RPBE gives InAl2Ga3N6 [P31m, trigonal] a formation energy of -0.53 eV per atom.
DFT (r2SCAN) predicts that a sheet of β-TeO2 [Pbca] (2 layers) has a calculated band gap Eg of 2.66 eV. When TeO2 (Pbca) is measured, the band gap is 3.7 eV (nanostructure, 2 layers).
revPBE gives the neutral V_H defect (site 1 of 2) in LiH2N [C2, monoclinic] (periodic cell with 32 atoms) a M_tot per cell of 1 μ_B and a largest atomic spin magnetic moment of 0.822 μ_B.
DFT (LDA) predicts that NaLi5Sb2 [P3m1] has a formation energy of -0.63 eV per atom.
PBE+D3 gives Ga2TeSe [P3m1] (remark: doubtful: it includes the strain energy of another functional's geometry) a formation energy of -0.45 eV per atom.
DFT-PBE predicts that the (100) surface of Al3As2Sb [I-4m2] (8.3 Å film) has an EA of 4.16 eV.
DFT-PBE gives the (100) surface of RuWO4 [Cmmm, orthorhombic] (d_slab = 3.4 Å) a DOS within ~0.2 eV of EF of 1.028 states/eV per atom.
HSE06@PBE gives the (010) surface of ZnLi2GeO4 [C2/m, monoclinic] (d_slab = 7.3 Å) a calculated band gap Eg of 4.03 eV.
DFT-PBEsol predicts that the (010) surface of MnP-type PtGe [Pnma] (7.4 Å film) has a work function of 4.81 eV.
DFT-PBE predicts that LaSi [Cmcm, orthorhombic] has a volume of 25.6 Å^3/atom. In experiments on LaSi (Pnma), the volume is 25.16 Å³/atom (diffraction).
DFT (r2SCAN) predicts that the Al_Sn defect in SnNaP [P6_3mc, hexagonal] (1 of 8 replaced) has a substitution energy of 0.23 eV.
rev-vdW-DF2 predicts that a sheet of PtS2 [P-3m1] (2 layers) has an EA of 4.81 eV.
HSE06@PBE predicts that the (110) surface of zinc-blende GaP [F-43m] (9.6 Å film) has an EA of 4.17 eV. In the lab, the (110) surface of GaP (F-43m) shows an electron affinity of 3.74 eV ((110) face, photoemission ionisation energy less the band gap).
optB88-vdW gives the (11-20) surface of YLaO3 [P3m1, trigonal] (d_slab = 3.8 Å) an EA of 1.82 eV.
DFT-PBE predicts that the (10-10) surface of ReNbSi [P-62m, hexagonal] (d_slab = 17.8 Å) has a ⟨dNN⟩ of 2.528 Å, an extent of the slab's atomic coordinates along the surface normal of 16.23 Å and a shortest interatomic contact of 2.366 Å.
DFT-PBEsol gives the (110) surface of AlFe3 [Fm-3m, cubic] (d_slab = 8.0 Å) a net spin moment of 1.59 μB per atom.
PET-OMat-S (machine-learned potential) gives a sheet of TaNb3S8 a highest phonon frequency at q = 0 for the cell used in the calculation of 373.9 cm^-1.
RPBE gives the Si_C defect in a sheet of C (1 of 32 replaced) a calculated HOMO-LUMO gap of 0.116 eV.
DFT-PBE predicts that NaLiTaNbS6 [R3] has a volume of 20.8 Å^3/atom.
HSE06@PBE predicts that the (001) surface of rock-salt CaSe [Fm-3m, cubic] (d_slab = 11.8 Å) has a calculated smallest direct gap of 3.260 eV. When bulk CaSe (Fm-3m) is measured, the smallest direct gap is 4.9 eV.
DFT-PBEsol gives MoWTa [Fmm2, orthorhombic] a volume of 16.1 Å^3/atom.
WC gives zinc-blende SiGe [F-43m] a Voigt–Reuss–Hill shear modulus of 55.83 GPa, a Young's modulus (Voigt–Reuss–Hill average) of 136.4 GPa, a ΔH_mix from the Fd-3m end members Si and Ge of 26.48 meV/atom, a VRH Poisson's ratio of 0.222, a vL (polycrystal) of 6.327 km/s and an aggregate shear-wave velocity VS of 3.783 km/s.
PBE+D3(BJ) gives Sn2Zr2S5Se3 [Pm, monoclinic] a volume of 23.4 Å^3/atom.
DFT (r2SCAN) predicts that the C_N defect (site 1 of 3) in ordered W0.8Mo0.2N [P-6m2, hexagonal] (1 of 20 replaced) has an a of 2.866 Å, a lattice parameter c of 14.43 Å, an avg. dopant–NN distance (6 neighbors) of 2.180 Å and a change in average atomic volume of 0.264 %.